DFT results

Q: What does GGA-PBEsol give for trigonal CuLi2Cl3 (P-3m1)?
A: The average volume per atom is 16.1 Å^3/atom.

Task: estimate the r²SCAN result for CuZnCr4O8 (F-43m).
Answer: magnetic moment per atom 0.79 μB/atom

Task: estimate the PET-OMat-S (machine-learned potential) result for yellow-phase SnCsI3 (Pnma).
Answer: average volume per atom 47.3 Å^3/atom
When it is measured, the volume is 43.59 Å³/atom (300 K, diffraction).

Q: What does GGA-PBE give for PdSeS (Pca21) (remark: doubtful: it includes the strain energy of another functional's geometry)?
A: The heat of formation is -0.24 eV/atom.

Task: estimate the r²SCAN result for monoclinic Ge2Sn3SiN8 (Pm) (+1.5% biaxial strain in the (100) plane, other dimensions held).
Answer: elastic strain energy 6.935 meV/atom and mean biaxial stress (tension positive) 5.510 GPa

Task: estimate the r²SCAN result for tetragonal MoV2S6 (P42/mnm) (at 15 GPa).
Answer: unit-cell parameter a 5.560 Å, lattice parameter c 9.342 Å, volumetric mass density 4.487 g/cm3, mean nearest-neighbour distance 2.222 Å, min. Mo–1NN distance 2.312 Å and maximum first-shell bond length around molybdenum 2.396 Å

Q: What does GGA-PBE give for rhombohedral MgB2TiO6 (R-3) (+0.8% biaxial strain in the (11-20) plane)?
A: The lattice parameter c is 14.89 Å, the volumetric mass density is 3.319 g/cm3, the mean nearest-neighbour distance is 1.524 Å, the min. O–1NN distance is 1.387 Å, the maximum first-shell bond length around oxygen is 1.389 Å and the εzz (z normal to the (11-20) plane) is -0.395 %.

Task: estimate the PBE+rVV10L result for monoclinic Sn5Si3C4 (Pm).
Answer: D(E) averaged from about 0.4 eV below to about 0.4 eV above EF 0.124 states/eV per atom

Q: What does r²SCAN give for monoclinic LiCO2 (P21/c)?
A: The mean Li-site bond distance (CN = 6) is 2.175 Å.

Task: estimate the GGA-PBE result for rock salt VN (Fm-3m).
Answer: D(E) averaged from about 0.2 eV below to about 0.2 eV above EF 0.844 states/eV per atom

Task: estimate the r²SCAN result for rhombohedral GaCuS2 (R-3m) (+3% biaxial strain in the (0001) plane).
Answer: D(E) averaged from about 0.2 eV below to about 0.2 eV above EF 0.291 states/eV per atom, average vF 3.853 10⁵ m/s, elastic strain energy 16.62 meV/atom and mean biaxial stress (tension positive) 5.488 GPa

Task: estimate the PET-OMAD-S (machine-learned potential) result for wurtzite ZnO (+3% biaxial strain in the (11-20) plane).
Answer: average volume per atom 12.1 Å^3/atom
When unstrained ZnO (P63mc) is measured, the volume is 11.90 Å³/atom (293 K, diffraction).

Q: What does GGA-PBEsol give for hexagonal CdCaAsI (P-6m2)?
A: The softest optical mode frequency at q = 0 (negative if unstable) is -61.59 cm⁻¹.

Q: What does Stillinger-Weber (force field) give for trigonal HgCd2S2Se (P3m1) (remark: without LO-TO splitting)?
A: The ω_max(Γ) is 359 cm⁻¹.

Q: What does GGA-PBE give for orthorhombic SiGeO4 (Cmmm)?
A: The unit-cell parameter a is 6.126 Å, the unit cell dimension b is 6.202 Å, the lattice parameter c is 2.801 Å, the volumetric mass density is 5.141 g/cm3, the mean nearest-neighbour distance is 1.823 Å and the min. O–1NN distance is 1.809 Å.

Task: estimate the GGA-PBEsol result for rhombohedral SiSn (R3m).
Answer: unit-cell parameter a 4.238 Å, lattice parameter c 72.71 Å, volumetric mass density 4.526 g/cm3, mean nearest-neighbour distance 2.594 Å, min. Sn–1NN distance 2.593 Å and maximum first-shell bond length around tin 2.611 Å

Task: estimate the r²SCAN result for rhombohedral AlCu2Ag (R3m) (at 6 GPa).
Answer: computed band-gap energy 0.00 eV

Task: estimate the GGA-PBE result for trigonal CrVTiN3 (P3m1).
Answer: average volume per atom 9.1 Å^3/atom

Task: estimate the GGA-PBEsol result for orthorhombic MoHfSi (Pnma) (+3% biaxial strain in the (001) plane).
Answer: mean biaxial stress (tension positive) 10.38 GPa

Q: What does GGA-PBE give for monoclinic SnCu2S3 (-2.4% uniaxial strain along [010], other dimensions held)?
A: The computed band-gap energy is 0.00 eV.

Task: estimate the PBE+D3 result for w-BN (P63mc) (-3% uniaxial strain along [11-20], other dimensions held).
Answer: elastic strain energy 16.57 meV/atom and uniaxial tensile stress (negative in compression) -30.77 GPa

Task: estimate the GGA-PBE result for orthorhombic V2S5 (Pmmn).
Answer: volumetric mass density 2.190 g/cm3, mean nearest-neighbour distance 2.146 Å, unit-cell parameter a 4.330 Å, unit cell dimension b 13.95 Å, lattice parameter c 6.582 Å and shortest interatomic distance involving V 2.018 Å
Experiment gives V2S5 (phase not stated) a density of 3 g/cm³ (specific gravity).

Task: estimate the GGA-PBE result for trigonal NiMoP2 (P-3m1) (+1.6% biaxial strain in the (0001) plane).
Answer: D(E) averaged from about 0.2 eV below to about 0.2 eV above EF 0.292 states/eV per atom

Task: estimate the GLLB-SC result for LiTaO3 (Cmcm).
Answer: computed band-gap energy 6.21 eV
In the lab, LiTaO3 (R3c) shows a band gap of 4.7 eV.